crystal; space group; system; experiment; method; result
Cu3Au-type PdCu3; -; -3% [111] uniaxial strain; -; PBEsol; "density of states within about 0.2 eV of the Fermi level 0.342 states/eV per atom; mean Fermi velocity 7.190 10⁵ m/s; energy relative to the unstrained cell 8.020 meV/atom; uniaxial stress, positive in tension -7.110 GPa"
C4H8N3O4P; P1; pressure: 3 GPa; C4H8N3O4P (P1) at ambient pressure: volume 9.61 Å³/atom (293 K, diffraction); r2SCAN+D3(BJ); volume 8 Å³ per atom
Y3Si2C2; I4/mmm; -; -; SevenNet-l3i5 (machine-learned potential); bulk modulus 102 GPa
ScCu4As2; P42/mnm; -; -; PBEsol; energy of formation -0.4 eV per atom
half-Heusler NbIrGe; F-43m; -; -; r2SCAN; "hole mass (harmonic mean over directions) 0.650 m_e; shear modulus (Hill average) 83.97 GPa; Young's modulus (Hill average) 221.7 GPa; elastic constant C11 289.8 GPa; elastic constant C12 163.3 GPa"
BaLaFeTaO6; I-4; -2.4% [100] uniaxial strain; -; M06-SX; largest spin moment on one atom 3.694 μB
ZnSeO4; I41/a; +1.5% uniaxial strain along [100]; -; HSE06+D3(BJ); theoretical band gap 4.1 eV
LiBa2CuAs2; P-6m2; using the LiBa2CuP2 cell parameters; -; GW (G0W0 from HSE06); theoretical band gap 0.8 eV
Cd6SSe3Te2; P3m1; -; -; PET-OMAD-S (machine-learned potential); "shear modulus (Hill average) 25.26 GPa; Young's modulus (Hill average) 66.81 GPa; elastic constant C11 92.63 GPa; elastic constant C12 42.68 GPa; elastic constant C13 50.94 GPa; elastic constant C33 90.48 GPa"
SrMnAl6; P4/mmm; -; -; MACE-MPA-0 (machine-learned potential); energy of formation -0.2 eV per atom
Mn2Ga3; P-3m1; -; -; MS2; "density of states within about 0.2 eV of the Fermi level 0.721 states/eV per atom; spin polarisation near the Fermi level 20.27 %; largest spin moment on one atom 1.901 μB"
ordered Sn0.25Si0.75O2; C2; biaxially strained by +3% in the (001) plane; -; rigid-ion Morse (force field); mean in-plane stress, positive in tension 0.755 GPa
Hf2Sn3S4Se6; P3m1; biaxially strained by +0.75% in the (0001) plane; -; PET-OMat-S+D3(BJ) (machine-learned potential); "energy relative to the unstrained cell 1.100 meV/atom; mean in-plane stress, positive in tension 0.941 GPa"
MgLaYO4; Aem2; -; -; HSE06; theoretical band gap 5.4 eV
KInTe; Cmcm; -; -; MVS; theoretical smallest direct gap 0.725 eV
PbZn2O3; Immm; pressure: 5 GPa; -; HSE06; volume 12 Å³ per atom